As2NH3I4 (P1) was studied in HSE06, where its theoretical band-gap energy equals 2.69 eV.

CaCuSb (P6<sub>3</sub>/mmc) was studied in r2SCAN, where its ΔE<sub>f</sub> equals -0.79 eV per atom.

Within HSE06, RuIrGaGe<sub>2</sub> (P-4c2) is found to have a theoretical minimum direct energy gap of 0.36 eV.

SrHf(BO3)2 (R-3) was studied in PBEsol, Reuss's bound at 300 K, where its PBEsol-calculated K<sub>Reuss</sub> at 300 K equals 97 GPa.

W<sub>3</sub>Re<sub>3</sub>Be<sub>2</sub>Si (P-62m) was studied in r2SCAN, where its ΔE<sub>f</sub> equals -0.11 eV per atom.

Within HSEsol, BaCu<sub>2</sub>SiSe<sub>4</sub> (Ama2) is found to have an average volume per atom of 24.0 Å^3/atom.

Na2HgSiS4 (I-4) was studied in r2SCAN, where its theoretical band-gap energy equals 2.56 eV.

YPtSb (P6<sub>3</sub>mc) (spin polarization neglected) was studied in PBE, where its average volume per atom equals 23.8 Å^3/atom. Experimentally, YPtSb (F-43m) has a volume of 23.05 Å³/atom (diffraction).

NaCrF<sub>4</sub> (C2) was studied in r2SCAN+U, where its largest atom-resolved magnetic moment equals 2.32 μB, its spontaneous magnetization equals 0.00 T and its energy gain of the FM state over the most stable alternative spin configuration equals -3 meV per magnetic atom.

Within r2SCAN+rVV10, NaCa<sub>2</sub>SnH (P4/mmm) is found to have a net magnetization of 0.00 μB per atom.

stannite Cu<sub>2</sub>ZnSiS<sub>4</sub> (I-42m) was studied in HSE06, where its theoretical band-gap energy equals 2.53 eV. When Cu2ZnSiS4 (α, orthorhombic) is measured, the band gap is 3.04 eV.

Within DD-r2SCANH with spin-orbit coupling, Rb<sub>2</sub>Al<sub>2</sub>Se<sub>3</sub>S (Cm) is found to have a theoretical band-gap energy of 5.09 eV.

Zr<sub>2</sub>Pt<sub>5</sub>In<sub>4</sub> (P3m1) (spin polarization neglected) was studied in r2SCAN, where its ΔE<sub>f</sub> equals -0.79 eV per atom.

V<sub>7</sub>Ni<sub>2</sub>Sb<sub>8</sub> (Cm) was studied in r2SCAN, where its theoretical band-gap energy equals 0.00 eV.

Mn<sub>2</sub>Au (I4/mmm) (transition: Néel) was studied in PBE force theorem, Monte Carlo, where its antiferromagnetic ordering temperature T_N (force theorem) equals 1406 K.

MgS (P6<sub>3</sub>/mmc) was studied in r2SCAN+rVV10, where its average volume per atom equals 20.9 Å^3/atom. Experiment gives MgS (Fm-3m) a volume of 17.61 Å³/atom (diffraction).

CaY<sub>2</sub>O<sub>4</sub> (Cmcm) was studied in HSE06, where its theoretical minimum direct energy gap equals 4.85 eV.

lautite (CuAsS) was studied in r2SCAN, where its ΔE<sub>f</sub> equals -0.24 eV per atom. As measured, it has a formation enthalpy of -64.11 kJ/mol (298 K, EMF with Cu+ solid electrolyte).

AgSnCl<sub>7</sub> (C2/m) was studied in r2SCAN+rVV10, where its largest atom-resolved magnetic moment equals 0.58 μB, its spontaneous magnetization equals 0.00 T and its energy gain of the FM state over the most stable alternative spin configuration equals -9 meV per magnetic atom.

Within the Hubbard-I limit (on PBEsol, with multiplets scaled to measurement), Ba<sub>3</sub>Tm<sub>2</sub>S<sub>6</sub> (R-3c) is found to have a f-ion valence in the Hubbard-I approximation of 3 and a valence-band-to-f charge-transfer energy in the Hubbard-I approximation of 3.3 eV.

Tl<sub>3</sub>PbCl<sub>5</sub> (P4<sub>1</sub>) was studied in r2SCAN+rVV10, where its density ρ equals 6.45 g/cm3, its E<sub>hull</sub> (compound itself excluded from the hull) equals 5 meV/atom and its cohesive energy per atom equals 3.16 eV per atom.

CsPbScO<sub>4</sub> (P2<sub>1</sub>/m) was studied in r2SCAN+rVV10, where its bulk modulus B equals 64 GPa.

TlGa<sub>2</sub>F<sub>9</sub> (P321) was studied in r2SCAN+rVV10, where its net magnetization equals 0.00 μB per atom.

Within r2SCAN+rVV10, LiOsWO6 (Pbcn) is found to have a largest atom-resolved magnetic moment of 1.06 μB, a spontaneous magnetization of 0.00 T and an energy gain of the FM state over the most stable alternative spin configuration of -253 meV per magnetic atom.